Band gap, by material and method

### Gd2O3 (Ia-3)
| source | value | notes |
|---|---|---|
| hybrid DFT (HSE06) | 5.15 eV | calculated |
| TASK, on the r2SCAN structure | 5.35 eV | calculated |
| DFT (r2SCAN) | 3.91 eV | calculated |
| DFT (PBEsol) | 3.07 eV | calculated |
| LAK, on the r2SCAN structure | 4.07 eV | calculated |
| r2SCANh, on the r2SCAN structure | 4.86 eV | calculated |
| DFT (PBE) | 3.10 eV | calculated |
| LAK | 3.98 eV | calculated |
| lab | 5.3 eV | approximate |
| lab | 5.5 eV | - |
| lab | 5.2 eV | - |

### Y2FeC4 (Ibam)
| source | value | notes |
|---|---|---|
| DFT (PBE) | 0.00 eV | calculated |
| r2SCAN+rVV10 | 0.00 eV | calculated |
| DFT (r2SCAN) | 0.00 eV | calculated |
| lab | 0 eV | a metal, no gap |

### body-centered cubic Zr
| source | value | notes |
|---|---|---|
| AM05 | 0.00 eV | calculated |
| DFT (PBEsol) | 0.00 eV | calculated |
| PBEsol+SOC | 0.00 eV | calculated |
| DFT (r2SCAN) | 0.00 eV | calculated |
| LDA (VWN) | 0.00 eV | calculated |
| DFT (PBE) | 0.00 eV | calculated |
| DFT-LDA | 0.00 eV | calculated |
| hybrid DFT (HSE06) | 0.00 eV | calculated |
| lab | 0 eV | β (bcc), metallic, no gap |

### BaFe4Sb12 (Im-3)
| source | value | notes |
|---|---|---|
| DFT (r2SCAN) | 0.00 eV | calculated |
| DFT (PBE) | 0.00 eV | calculated |
| DFT (PBEsol) | 0.00 eV | calculated |
| r2SCAN+rVV10 | 0.00 eV | calculated |
| RPBE | 0.00 eV | calculated |
| lab | 0 eV | a metal, no gap |

### Ni2TiSn (Fm-3m)
| source | value | notes |
|---|---|---|
| DFT (r2SCAN) | 0.00 eV | calculated |
| LDA (VWN)+SOC | 0.00 eV | calculated |
| hybrid DFT (HSE06) | 0.00 eV | calculated |
| WC | 0.00 eV | calculated |
| r2SCAN+rVV10 | 0.00 eV | calculated |
| DFT (PBEsol) | 0.00 eV | calculated |
| PBEsol+SOC | 0.00 eV | calculated |
| DFT (PBE) | 0.00 eV | calculated |
| lab | 0 eV | Heusler, a metal, no gap |

### CeIr3 (R-3m)
| source | value | notes |
|---|---|---|
| DFT (r2SCAN) | 0.00 eV | calculated |
| SCAN | 0.00 eV | calculated |
| DFT (PBE) | 0.00 eV | calculated |
| PBEsol+SOC | 0.00 eV | calculated |
| DFT (PBEsol) | 0.00 eV | calculated |
| BEEF-vdW | 0.00 eV | calculated |
| WC | 0.00 eV | calculated |
| DFT-LDA | 0.00 eV | calculated |
| lab | 0 eV | a metal, no gap |

### fergusonite LaNbO4
| source | value | notes |
|---|---|---|
| HSE06@PBE | 5.58 eV | calculated |
| PBE0 | 6.21 eV | calculated |
| hybrid DFT (HSE06) | 5.36 eV | calculated |
| DFT (PBEsol) | 3.62 eV | calculated |
| DFT (r2SCAN) | 4.32 eV | calculated |
| GW (G0W0 from r2SCAN) | 5.84 eV | calculated |
| HSEsol | 5.18 eV | calculated |
| DFT-LDA | 3.56 eV | calculated |
| lab | 4.35 eV | monoclinic fergusonite, powder, UV-vis diffuse reflectance |

### V2CAs MAX phase
| source | value | notes |
|---|---|---|
| r2SCAN+rVV10 | 0.00 eV | calculated |
| MS2 | 0.00 eV | calculated |
| DFT (r2SCAN) | 0.00 eV | calculated |
| PBEsol+DMFT | 0.00 eV | calculated |
| hybrid DFT (HSE06) | 0.00 eV | calculated |
| WC | 0.00 eV | calculated |
| DFT (PBEsol) | 0.00 eV | calculated |
| DFT (PBE) | 0.00 eV | calculated |
| lab | 0 eV | MAX phase, a metal, no gap |

### cubic Li3Bi (Fm-3m)
| source | value | notes |
|---|---|---|
| DFT-LDA | 0.45 eV | calculated |
| GW (G0W0 from PBE) | 0.90 eV | calculated |
| GW (G0W0 from r2SCAN) | 1.19 eV | calculated |
| PBEsol+D3(BJ) | 0.41 eV | calculated |
| DFT (r2SCAN) | 0.77 eV | calculated |
| DFT (PBE) | 0.38 eV | calculated |
| DFT (PBEsol) | 0.40 eV | calculated |
| rVV10 | 0.40 eV | calculated |
| lab | 0.7 eV | thermal gap |